Computed values

Within MACE-MPA-0 (machine-learned potential), WSnS4 [I-4, no. 82] is found to have a volume of 32 Å³/atom.
Within DFT-PBE, PdCoSi4 [R-3m] (at 16 GPa) is found to have a volume of 13 Å³/atom.
cinnabar (HgS) [P3221, no. 154] was studied in PBE+D3(BJ), where its volume equals 24 Å³/atom. When it is measured, the volume is 23.55 Å³/atom (diffraction).
MnPtS2 [P-3m1, no. 164] was studied in DFT-PBE (remark: not the ground state), where its volume equals 16 Å³/atom.
Co4B3 [C2/c, no. 15] ([100] axis strained uniaxially by -0.5%) was studied in DFT-PBEsol, where its volume equals 8 Å³/atom.
Within CHGNet 0.3.0 (machine-learned potential), NbCrN2 [Pmm2, no. 25] ([001] axis strained uniaxially by +1.2%) is found to have a volume of 10 Å³/atom.
HfSi2 [Fddd, no. 70] was studied in DFT-r2SCAN, where its volume equals 16 Å³/atom. In the lab, HfSi2 (Cmcm) shows a volume of 16.23 Å³/atom (diffraction).
nitratine (NaNO3) was studied in DFT-PBEsol, where its volume equals 12 Å³/atom. Experiment gives NaNO3 (R-3c) a volume of 12.50 Å³/atom (diffraction).
PbBiSbTe4 [I-4m2] was studied in GFN1-xTB (tight binding), where its volume equals 31 Å³/atom.
Ca2NCl [P-3m1] was studied in DFT-PBE, where its volume equals 20 Å³/atom.
Within rSCAN, Li2IrGa [F-43m, no. 216] is found to have a volume of 13 Å³/atom. Measurements on Li2IrGa (Fm-3m) find a volume of 13.77 Å³/atom (diffraction).
orthorhombic ZnSiN2 [Pna21, no. 33] was studied in DFT-PBEsol, where its volume equals 10 Å³/atom.
Within DFT-PBEsol, NaSbO2 [P4mm, no. 99] (-1% (110) biaxial strain) (remark: doubtful) is found to have a volume of 15 Å³/atom.
CoNi3O4 [Cmmm, no. 65] ([001] axis strained uniaxially by +1%) was studied in PET-OMat-S (machine-learned potential), where its volume equals 10 Å³/atom.
Li2PdGa [F-43m, no. 216] was studied in optB88-vdW, where its volume equals 14 Å³/atom.
Within DFT-PBEsol, Sr2ZrTiO6 [P4/mmm, no. 123] is found to have a volume of 13 Å³/atom.